First-principles data

TPSS run on Hg2Mg3S4Se (space group R3m), +2% biaxial strain in the (0001) plane finished: calculated VBM–CBM gap = 0.43 eV
HSE06@PBE run on MgO3Zn2 (space group Cmc2_1, no. 36) finished: calculated VBM–CBM gap = 3.45 eV [measured: MgO3Zn2 (alloy, P63mc): band gap = 3.99 eV (film, optical transmission)]
revTPSS run on Se5TaTe3W3 (space group Pm, no. 6) finished: calculated VBM–CBM gap = 0.00 eV
DFT-r2SCAN run on CdSSeZn (space group P3m1, no. 156) finished: calculated VBM–CBM gap = 1.14 eV [measured: Cd0.5Zn0.5S0.5Se0.5 (wurtzite, P63mc): band gap = 2.43 eV (film, 300 K, optical transmission)]